{"formula": "scandium gallium indium nitride Sc2GaIn3N6", "sg": "Cm", "case": "-2% biaxial strain in the (100) plane", "xc": "PET-OMat-S+D3(BJ) (machine-learned potential)", "average volume per atom [Å3/atom]": 11.5}
{"formula": "ordered Ge0.375Si0.625", "sg": "Cmm2", "xc": "GFN1-xTB (tight binding)", "average volume per atom [Å3/atom]": 22.8}
{"formula": "beta-LiAg", "sg": "Pm-3m", "xc": "r2SCAN meta-GGA", "average volume per atom [Å3/atom]": 15.7, "expt.": "volume = 15.90 Å³/atom (diffraction)"}
{"formula": "ordered Si0.5Sn0.5", "sg": "Pmma", "xc": "DFT-LDA", "average volume per atom [Å3/atom]": 26.4}
{"formula": "Zn2PI", "sg": "P3m1", "xc": "PET-OMAD-S (machine-learned potential)", "average volume per atom [Å3/atom]": 25.1}
{"formula": "Mg2 S5 Se1 Zn4", "sg": "P3m1", "xc": "MACE-MPA-0 (machine-learned potential)", "average volume per atom [Å3/atom]": 21.8}
{"formula": "zirconium vanadium nitride ZrVN2", "sg": "P-6m2", "case": "at 7.5 GPa", "xc": "DFT (PBEsol)", "average volume per atom [Å3/atom]": 9.8}
{"formula": "ordered Sn0.125Ge0.625Si0.25", "sg": "P3m1", "case": "-1.5% uniaxial strain along [0001]", "xc": "GFN1-xTB (tight binding)", "average volume per atom [Å3/atom]": 24.3}
{"formula": "barium titanium lead oxide Ba2TiPbO6", "sg": "P4/mmm", "xc": "DFT (PBEsol)", "average volume per atom [Å3/atom]": 14.1}
{"formula": "In1 Sb1 Se1 Te2", "sg": "R3m", "xc": "PET-OMat-S+D3(BJ) (machine-learned potential)", "average volume per atom [Å3/atom]": 28.8}
{"formula": "C1 N1 Ru1 Ta1", "sg": "R3m", "xc": "AM05", "average volume per atom [Å3/atom]": 10.5}
{"formula": "ordered NiGe0.125Si0.875", "sg": "Pm", "case": "+3% biaxial strain in the (100) plane", "xc": "DFT (PBEsol)", "average volume per atom [Å3/atom]": 12.3}
{"formula": "sodium silver oxide NaAgO", "sg": "F-43m", "xc": "DFT (PBE)", "average volume per atom [Å3/atom]": 15.4, "expt.": "NaAgO (I-4m2): volume = 17.37 Å³/atom (diffraction)"}
{"formula": "thallium iodide TlI", "sg": "P6_3/mmc", "xc": "r2SCAN+rVV10", "average volume per atom [Å3/atom]": 52.7, "expt.": "TlI (Pm-3m): volume = 36.99 Å³/atom (diffraction)"}
{"formula": "C8 Hf1 Si7", "sg": "P3m1", "xc": "PET-OMAD-S (machine-learned potential)", "average volume per atom [Å3/atom]": 11.0}
{"formula": "ordered TiSi0.5Ge1.5", "sg": "Pc", "xc": "DFT (PBE)", "average volume per atom [Å3/atom]": 15.8}
{"formula": "europium rhenium boride Eu3ReB7", "sg": "Cmcm", "xc": "PBE+U", "average volume per atom [Å3/atom]": 12.9}
{"formula": "cadmium tin oxide CdSnO2", "sg": "Pm", "xc": "rev-vdW-DF2", "average volume per atom [Å3/atom]": 18.0}
{"formula": "hafnium tungsten silver sulfide HfWAg2S4", "sg": "P3m1", "case": "at 1 GPa", "xc": "DFT (PBE)", "average volume per atom [Å3/atom]": 18.9}
{"formula": "Al1 As2 B3 N2", "sg": "Pmm2", "xc": "rev-vdW-DF2", "average volume per atom [Å3/atom]": 13.6}
{"formula": "potassium sodium palladium fluoride KNaPdF4", "sg": "Fmm2", "xc": "SevenNet-l3i5+D3(BJ) (machine-learned potential)", "average volume per atom [Å3/atom]": 16.2}
{"formula": "Al1 O3 Sb1", "sg": "R-3c", "xc": "DFT (PBE)", "average volume per atom [Å3/atom]": 10.7}
{"formula": "Cd1 Se1 Sn2 Te2", "sg": "P3m1", "xc": "DFT (PBEsol)", "average volume per atom [Å3/atom]": 28.1}
{"formula": "GaAlAsSb", "sg": "Pmm2", "case": "-1% biaxial strain in the (001) plane", "xc": "DFT (PBE)", "average volume per atom [Å3/atom]": 26.5}
{"formula": "intermetallic MnFeNi6", "sg": "P4/mmm", "case": "+0.5% biaxial strain in the (100) plane", "xc": "DFT (PBE)", "average volume per atom [Å3/atom]": 11.3}
{"formula": "B6N5As", "sg": "Cm", "xc": "r2SCAN meta-GGA", "average volume per atom [Å3/atom]": 7.1}
{"formula": "intermetallic CuNiSn2", "sg": "P-3m1", "xc": "DFT (PBE)", "average volume per atom [Å3/atom]": 18.3}
{"formula": "CoRuAl2", "sg": "P4/mmm", "case": "at 6 GPa", "xc": "DFT (PBE)", "average volume per atom [Å3/atom]": 12.2}
{"formula": "tetragonal BiOBr", "case": "+2.4% biaxial strain in the (001) plane", "xc": "MACE-MPA-0+D3(BJ) (machine-learned potential)", "average volume per atom [Å3/atom]": 20.9, "expt.": "unstrained BiOBr (P4/nmm): volume = 20.64 Å³/atom (diffraction)"}
{"formula": "As1 In4 N3", "sg": "P-43m", "case": "-0.75% uniaxial strain along [001]", "xc": "DFT (PBE)", "average volume per atom [Å3/atom]": 18.9}
{"formula": "intermetallic PdAuAg6", "sg": "P4/mmm", "case": "-2.4% biaxial strain in the (001) plane", "xc": "LAK", "average volume per atom [Å3/atom]": 18.5}
{"formula": "Br2 Cs1 I1 Pb1", "sg": "Imma", "case": "C2/m order", "xc": "DFT (PBEsol)", "average volume per atom [Å3/atom]": 43.1}